r2SCAN run on GaB3As3P in P3m1 finished: theoretical E_g = 0.00 eV
r2SCAN run on AlZr6Sn in #187, using the MgZr6Sn cell parameters finished: theoretical E_g = 0.00 eV
mTASK run on ZnGeO3 in #38 finished: theoretical E_g = 3.12 eV
HSE06 run on pyrochlore Sc2Si2O7 in #227, ε_biax = -3% in the (111) plane, all other strains zero finished: theoretical E_g = 5.77 eV
TASK run on Ac2SeSTe in #156 finished: theoretical E_g = 3.51 eV
r²SCAN+D3(BJ) run on ordered Hg0.5Zn0.5SiP2 in #82 finished: theoretical E_g = 1.78 eV
HISS+SOC run on Ga3Al4P7 in #160, using the Ga3Al4As7 cell parameters finished: theoretical E_g = 2.59 eV
HISS+SOC run on Cu2TiSTe2 in #12, using the Cu2ZrSTe2 cell parameters finished: theoretical E_g = 0.86 eV
HSE06 run on ordered Sr0.5Ca0.5O in #123, 3:3 superlattice finished: theoretical E_g = 4.88 eV
PBEsol run on HfSiO4 in I41/amd, -3% uniaxial strain along [110], other dimensions held finished: theoretical E_g = 5.44 eV; vs expt.: unstrained HfSiO4 (amorphous): band gap 6.0 eV
vdW-DF3-opt1 run on ZrSn2S2Se4 in C2/m, at 2 GPa finished: theoretical E_g = 0.00 eV
HSE06 run on Si3O4 in #55 (remark: doubtful) finished: theoretical E_g = 0.21 eV
LDA run on cubic double perovskite Sr2AlNbO6 finished: theoretical E_g = 2.98 eV
HSE06 run on InAlO3 in #160 finished: theoretical E_g = 3.91 eV
HSE06 run on CuCd2InSe4 in Cm, +2% biaxial strain in the (010) plane finished: theoretical E_g = 0.56 eV; vs expt.: unstrained CuCd2InSe4 (alloy, F-43m): band gap 1.05 eV
HSE06 run on ordered Mg0.5Zn0.5O in #160, ε_biax = +3.6% in the (10-10) plane, all other strains zero finished: theoretical E_g = 2.94 eV; vs expt.: Mg0.5Zn0.5O (alloy): band gap 4.5 eV (film, metastable solid solution)
HSE06 run on Mg3SnO in #221, using the Mg3GeO cell parameters finished: theoretical E_g = 0.00 eV
HSE06 run on VNiC in #189, using the TiNiC cell parameters finished: theoretical E_g = 0.00 eV
DD-r²SCANH run on ordered Cd0.5Zn0.5Te in #156 finished: theoretical E_g = 1.79 eV
SOGGA run on MgHfNiPd in #35 finished: theoretical E_g = 0.00 eV
PBEsol run on Li2InCl3 in P-4m2, at 4 GPa finished: theoretical E_g = 3.01 eV
optB88-vdW run on GeSiCSn in #156 finished: theoretical E_g = 0.00 eV
B3PW91 run on Zn2GeTe4 in I-42m, +0.75% uniaxial strain along [100] finished: theoretical E_g = 1.74 eV
TM run on CaMn2As2 in P-3m1, +2% biaxial strain in the (0001) plane (remark: not the ground state) finished: theoretical E_g = 0.00 eV
N12-SX run on TlInSeCl6 in #82 finished: theoretical E_g = 3.01 eV
HSE06 run on SrCaPI in #160, using the SrCaAsI cell parameters finished: theoretical E_g = 2.55 eV
DD-r²SCANH run on pyroxene-type BiGaO3, +2.4% strain along the [001] axis, no transverse cell relaxation finished: theoretical E_g = 3.87 eV
LDA run on Ca2PtO4 in #65 finished: theoretical E_g = 1.18 eV
HSE06 run on Zr3SnO in #221 finished: theoretical E_g = 0.00 eV
SCAN run on GaAl2N2P in #156, uniaxial strain ε = -2.25% along [11-20] finished: theoretical E_g = 0.00 eV
HSEsol run on Ir2CuAl in #225 finished: theoretical E_g = 0.00 eV
r²SCAN+rVV10 run on Nb6Cr in C2/m finished: theoretical E_g = 0.00 eV